At the GGA-PBE level, scheelite hafnium germanate (remark: doubtful) shows a c lattice constant of 10.62 Å and an average Hf-site bond length (8 nearest neighbors) of 2.210 Å. Experiment gives it a = 4.862, c = 10.497 Å.
According to GGA-PBEsol, Ba3Au2O6 (space group I4/mmm) (remark: doubtful) has a c lattice constant of 21.87 Å.
According to GGA-PBEsol, ordered Ge2.5Si0.5N4 (space group I-4) ((100) biaxial strain, ε = -4.5%) has a c lattice constant of 6.414 Å, a density of 5.640 g/cc, an average nearest-neighbour interatomic distance of 1.793 Å, a smallest first-neighbour distance of germanium of 1.817 Å, a d_max from Ge to its first coordination shell of 1.856 Å and a strain along the (100) plane normal of 5.431 %.
According to GGA-PBEsol, SnSrTi2O6 (space group P4mm) (remark: doubtful) has a c lattice constant of 8.065 Å.
At the GGA-PBE level, L10 AuAg (+3% uniaxial strain parallel to [100]) (remark: doubtful) shows a c lattice constant of 4.094 Å, an average nearest-neighbour interatomic distance of 2.922 Å, a smallest first-neighbour distance of gold of 2.922 Å and a d_max from Au to its first coordination shell of 2.997 Å.
According to rev-vdW-DF2, BSb (boron antimonide) (space group P6_3/mmc) (remark: doubtful) has a c lattice constant of 7.712 Å.
According to GGA-PBE, SrMgS2 (space group R-3m) (+1% uniaxial strain parallel to [11-20]) has a c lattice constant of 19.51 Å, a density of 3.231 g/cc, an average nearest-neighbour interatomic distance of 2.752 Å, a smallest first-neighbour distance of magnesium of 2.685 Å, a d_max from Mg to its first coordination shell of 2.719 Å and an average Poisson strain of -0.274 %.
At the GGA-PBE level, BaSrIrO4 (space group I4mm) (-1.5% uniaxial strain along [100]) shows a c lattice constant of 13.19 Å, a density of 7.580 g/cc, an average nearest-neighbour interatomic distance of 2.189 Å, a smallest first-neighbour distance of barium of 2.572 Å, a d_max from Ba to its first coordination shell of 2.939 Å and an average Poisson strain of 0.734 %.